{"compound": "Ni3Nb", "space_group": "Pm-3m, cubic", "method": "MACE-MPA-0 (machine-learned potential)", "volume [Å³/atom]": 12.6, "expt.": "Ni3Nb (Pmmn): volume = 12.32 Å³/atom (diffraction)"}
{"compound": "Al5GaAs6", "space_group": "Cm, monoclinic", "system": "uniaxial strain ∥ [100]: +2%", "method": "HSE06@PBE", "calculated smallest direct gap [eV]": 1.699}
{"compound": "AlIn", "space_group": "P4/mmm", "method": "DFT (PBE)", "formation energy [eV/atom]": 0.17}
{"compound": "Hf2BiKO6", "space_group": "Pmm2, orthorhombic", "system": "uniaxially strained by +3% along [010], zero transverse strain", "method": "DFT (PBE)", "remark": "doubtful", "mean electron effective mass [m_e]": 1.28}
{"compound": "Ga5AlSb6", "space_group": "P3m1", "method": "AM05", "remark": "doubtful: the gap is so narrow that the bands may be crossed or inverted", "calculated smallest direct gap [eV]": 0.092}
{"compound": "hexagonal CsMgCl3", "space_group": "P63/mmc", "system": "-0.75% uniaxial strain along [0001]", "method": "DFT (PBE)", "static dielectric constant": 8.8}
{"compound": "GeSi", "space_group": "Fm-3m", "method": "CHGNet 0.3.0 (machine-learned potential)", "bulk modulus [GPa]": 98}
{"compound": "ilmenite-type SnCaO3", "system": "under 6 GPa", "method": "rigid-ion Morse (force field)", "volume [Å³/atom]": 12.9, "expt.": "SnCaO3 (R-3) at ambient pressure: volume = 13.29 Å³/atom (diffraction)"}
{"compound": "Ta2Mo2S5Se3", "space_group": "Pm", "method": "PBE+D3(BJ)", "lattice constant a [Å]": 5.684, "lattice constant b [Å]": 3.281, "lattice constant c [Å]": 12.20, "density [g/cm³]": 6.940, "mean distance to the nearest neighbour [Å]": 2.453, "β of the conventional cell [°]": 90.31}
{"compound": "Pd4GeSi", "space_group": "Pmn21, orthorhombic", "method": "AM05", "density of states within about 0.4 eV of the Fermi level [states/eV per atom]": 0.196}
{"compound": "Ti3Zr4N7", "space_group": "C2/m, monoclinic", "system": "(001) biaxial strain, ε = +1%", "method": "DFT (PBEsol)", "lattice constant a [Å]": 13.80, "lattice constant b [Å]": 3.148, "lattice constant c [Å]": 7.609, "density [g/cm³]": 6.588, "mean distance to the nearest neighbour [Å]": 2.179, "shortest distance from Ti to its first shell of neighbours [Å]": 2.123}
{"compound": "CsScSeTe", "space_group": "Pmm2", "method": "DFT (PBE)", "remark": "doubtful", "mean electron effective mass [m_e]": 1.95}
{"compound": "GeBiSbSe4", "space_group": "I-4m2, tetragonal", "system": "under 2 GPa", "method": "PET-OMAD-S (machine-learned potential)", "volume [Å³/atom]": 25.0}
{"compound": "orthorhombic FeSe2", "system": "(010) in-plane biaxial strain of +2%, no out-of-plane cell relaxation", "method": "LDA+U", "lowest optical phonon at the zone centre (negative if imaginary) [cm⁻¹]": 141.7}
{"compound": "NbTaN2", "space_group": "P-6m2, hexagonal", "method": "PET-OMat-S (machine-learned potential)", "lowest optical phonon at the zone centre (negative if imaginary) [cm⁻¹]": 169.0}
{"compound": "SbAsSeTe2", "system": "sheet", "method": "DFT (PBEsol)", "mean distance to the nearest neighbour [Å]": 2.863, "height between the outermost atoms [Å]": 6.790, "lattice constant a [Å]": 4.031, "mean distance from the As site to its 6 nearest neighbours [Å]": 2.818}
{"compound": "VTiO4", "space_group": "P-421m, tetragonal", "system": "uniaxial strain ∥ [110]: -1%", "method": "DFT (PBEsol)", "density of states within about 0.4 eV of the Fermi level [states/eV per atom]": 0.391, "spin polarisation near the Fermi level [%]": 81.38, "largest spin moment on one atom [μB]": 0.744, "energy relative to the unstrained cell [meV/atom]": 1.270, "uniaxial stress, positive in tension [GPa]": -4.212}
{"compound": "GeSnO4", "space_group": "Cmmm, orthorhombic", "method": "SevenNet-l3i5+D3(BJ) (machine-learned potential)", "volume [Å³/atom]": 11.0}
{"compound": "PtNi", "space_group": "P-6m2, hexagonal", "method": "MEAM (force field)", "volume [Å³/atom]": 13.2}
{"compound": "Ni2LaGe2", "space_group": "I4/mmm, tetragonal", "method": "DFT (PBE)", "resistivity times mean free path, ρλ (along c) [10⁻¹⁶ Ω m²]": 9.712}
{"compound": "PdFe", "space_group": "R-3m, rhombohedral", "system": "ferromagnetic (11-20) sheets with alternating magnetization", "method": "DFT (PBE)", "net magnetic moment [μB/atom]": 0.00, "expt.": "PdFe (disordered fcc, Fm-3m): saturation moment per atom = 1.5 μB (298 K, atomically disordered)"}
{"compound": "InAuO3", "space_group": "C2/c, monoclinic", "method": "DFT (PBE)", "remark": "doubtful", "hole mass (harmonic mean over directions) [m_e]": 1.841}
{"compound": "IrMg3", "space_group": "P63/mmc, hexagonal", "method": "PET-OMAD-S (machine-learned potential)", "remark": "without LO-TO splitting", "highest zone-center phonon frequency [cm-1]": 377}
{"compound": "ilmenite-type SnMnO3", "space_group": "R-3, rhombohedral", "system": "shear strain of +0.75% between the [11-20] and [0001] directions", "method": "DFT (r2SCAN)", "remark": "not the ground state", "net magnetic moment [μB/atom]": 1.00}